{"formula": "lead tin titanium oxide Pb₃SnTi₂O₉", "sg": "P1", "case": "neutral O vacancy (V_O) (site 2 of 6), 45-atom simulation cell, with respect to the elemental phases", "xc": "r2SCAN+rVV10", "defect formation energy [eV]": 3.66}
{"formula": "NaBiSSe", "sg": "R3m", "xc": "HSE06@PBE", "calculated band gap [eV]": 1.88}
{"formula": "Si₈CGe₇", "sg": "Amm2", "case": "As atom occupying a Ge lattice site (As_Ge) (site 2 of 4), doped with 14.3% arsenic", "xc": "r²SCAN", "density of states within about 0.4 eV of the Fermi level [states/eV per atom]": 0.134}
{"formula": "tin phosphide SnP", "case": "thin (100)-oriented layer, ≈12 Å thick, Sn → Ge substitution at the outermost Sn sites", "xc": "GGA-PBEsol", "mean distance to the nearest neighbour [Å]": 2.502, "height between the outermost atoms [Å]": 9.254, "distance from a replaced site to the nearest atom of the rest of the film [Å]": 2.385}
{"formula": "Zn₄Hg₄S₇Se", "sg": "P3m1", "case": "Bi atom occupying a S lattice site (Bi_S) (site 4 of 7), doped with 4.76% bismuth", "xc": "BLYP+D3(BJ)", "remark": "doubtful: the moment doesn't fit the electron count, so bands are partly filled on this k-mesh", "calculated gap between filled and empty levels [eV]": 0.000}
{"formula": "GeBiSbSe₄", "sg": "R3m", "case": "Sn atom occupying a Bi lattice site (Sn_Bi), 1 out of 4", "xc": "rev-vdW-DF2", "lattice constant a [Å]": 4.034, "lattice constant c [Å]": 39.24, "mean distance from the doped site to its 6 nearest neighbours [Å]": 2.968, "change in volume per atom [%]": -1.073}
{"formula": "Tc", "case": "(0001) film, about 9 Å thick", "xc": "GGA-PBE", "lattice constant a [Å]": 2.750, "mean distance to the nearest neighbour [Å]": 2.587, "height between the outermost atoms [Å]": 6.435}
{"formula": "MnP-type PdSi", "xc": "LDA", "lattice constant a [Å]": 5.509, "lattice constant b [Å]": 3.440, "lattice constant c [Å]": 6.028, "density [g/cm³]": 7.821, "mean distance to the nearest neighbour [Å]": 2.412, "shortest distance between two atoms [Å]": 2.412, "experimental value": "a = 5.617, b = 3.391, c = 6.153 Å (diffraction, on the paper's own axes), density = 7.69 g/cm³"}
{"formula": "barium copper nickel arsenide BaCuNiAs₂", "sg": "I4̄m2", "case": "(100) face, 4.2 Å thick layer", "xc": "GGA-PBE", "mean distance to the nearest neighbour [Å]": 2.493, "distance between the film's outermost nuclei [Å]": 4.291, "shortest distance between two atoms [Å]": 2.307}
{"formula": "sodium selenide Na₂Se₃", "sg": "Cmc2₁", "xc": "GGA-PBEsol", "lattice constant a [Å]": 7.296, "lattice constant b [Å]": 9.474, "lattice constant c [Å]": 6.845, "density [g/cm³]": 3.972, "mean distance to the nearest neighbour [Å]": 2.681, "shortest distance between two atoms [Å]": 2.452}
{"formula": "magnesium zinc selenide MgZnSe₂", "sg": "P6₃mc", "case": "(101̄0) face, 10.8 Å thick layer", "xc": "GLLB-SC", "calculated smallest direct gap [eV]": 3.307}
{"formula": "gallium aluminum nitride Ga₂AlN₃", "sg": "P3m1", "case": "(112̄0) face, 7.9 Å thick layer", "xc": "LDA", "remark": "doubtful: it includes the strain energy of another functional's geometry", "surface energy [J/m²]": 2.26}
{"formula": "TiCoNi2Al2", "sg": "Amm2", "case": "neutral Ni vacancy (next to 6 Al, 2 Co, 4 Ni and 2 Ti), 24-atom cell, from the pure elements", "xc": "MACE-MPA-0 (machine-learned potential)", "defect formation energy [eV]": 1.32}
{"formula": "2H-GaS", "xc": "MS2", "calculated widest gap near the Fermi level [eV]": 1.804, "calculated gap between filled and empty levels [eV]": 1.804, "experimental value": "band gap = 2.58 eV (2H beta layered hexagonal, 300 K, optical absorption)"}
{"formula": "Ni₂GeSi", "sg": "Pmn2₁", "xc": "WC", "density of states within about 0.2 eV of the Fermi level [states/eV per atom]": 0.278}
{"formula": "hafnium molybdenum silicide HfMo₂Si₆", "sg": "C222", "xc": "r²SCAN", "lattice constant a [Å]": 4.803, "lattice constant b [Å]": 8.155, "lattice constant c [Å]": 6.513, "density [g/cm³]": 7.015, "mean distance to the nearest neighbour [Å]": 2.550, "shortest distance between two atoms [Å]": 2.536}
{"formula": "Ag₅Cu₂Al₅ intermetallic", "sg": "P3m1", "case": "Pb atom occupying an Ag lattice site (Pb_Ag) (next to 6 Ag and 6 Al), doped with 20% lead", "xc": "GGA-PBE", "density of states within about 0.4 eV of the Fermi level [states/eV per atom]": 0.370}
{"formula": "TeO₃ (112̄0) surface", "sg": "R3̄c", "case": "5.1 Å thick layer", "xc": "GGA-PBE", "calculated smallest direct gap [eV]": 0.859}
{"formula": "YLaP₂O₈", "sg": "I4̄m2", "xc": "GGA-PBEsol", "transverse speed of sound in a polycrystal [km/s]": 3.233, "elastic Debye temperature [K]": 462.7}
{"formula": "Al₂GaAsSb₂ (100) surface", "sg": "Imm2", "case": "4.2 Å thick layer", "xc": "PBE+D3(BJ)", "calculated band gap [eV]": 1.47}
{"formula": "SnGeO₄", "sg": "Cmmm", "case": "neutral Sn vacancy (V_Sn), 24-atom host supercell", "xc": "PBEsol+D3(BJ)", "calculated widest gap near the Fermi level [eV]": 0.635, "calculated gap between filled and empty levels [eV]": 0.000}
{"formula": "strontium calcium cadmium bromide SrCa₃Cd₄Br₁₆", "case": "2D form", "xc": "HSE", "ionization potential [eV]": 8.28}
{"formula": "GaAlPBr", "case": "2D form", "xc": "rev-vdW-DF2", "electron affinity [eV]": 5.11}
{"formula": "hafnium zirconium titanium oxide HfZrTi₂O₈", "sg": "I4̄m2", "case": "neutral Zr antisite on the Ti site (Zr_Ti) (site 2 of 2), 36-atom simulation cell, with respect to the elemental phases", "xc": "r²SCAN", "remark": "doubtful: it includes the strain energy of another functional's geometry", "defect formation energy [eV]": 0.21}
{"formula": "yttrium lutetium nitride YLuN₂", "sg": "P4/mmm", "case": "(110) face, 4.7 Å thick layer", "xc": "GGA-PBE", "electron affinity [eV]": 2.18}
{"formula": "wolframite-type MoMnO₄", "sg": "P2/c", "case": "vanadium atom occupying a Mo lattice site, 1 out of 4", "xc": "GGA-PBEsol", "substitution energy [eV]": -1.11}
{"formula": "1T-SnSe₂", "xc": "PBE+D3(BJ)", "volume [Å³ per atom]": 25.6, "experimental value": "volume = 25.74 Å³/atom (diffraction)"}
{"formula": "B1 TiC (110) surface", "case": "15.3 Å thick layer", "xc": "vdW-DF2", "remark": "doubtful: it includes the strain energy of another functional's geometry", "surface energy [J/m²]": 3.30, "experimental value": "TiC (Fm-3m): mean surface energy = 1.19 J/m² (polycrystal)"}
{"formula": "SnPtS3Se", "sg": "Pm", "case": "sheet, 2 layers", "xc": "LDA", "mean electron mass [electron masses]": 0.75}
{"formula": "Ta2O5", "sg": "Cmmm", "case": "(010) surface, 19.5 Å film", "xc": "GGA-PBEsol", "electron affinity [eV]": 4.72, "experimental value": "Ta2O5 (phase not stated): electron affinity = 3.3 eV"}
{"formula": "magnesium zinc oxide MgZn₅O₆", "sg": "Cm", "case": "neutral Zn vacancy (V_Zn) (site 2 of 5), 36-atom simulation cell, with respect to the elemental phases", "xc": "SevenNet-0 (machine-learned potential)", "defect formation energy [eV]": 5.19}
{"formula": "beryllium tin arsenide BeSnAs₂", "sg": "R3m", "case": "(112̄0) face, 4.0 Å thick layer", "xc": "MACE-MPA-0+D3(BJ) (machine-learned potential)", "surface energy [J/m²]": 0.80}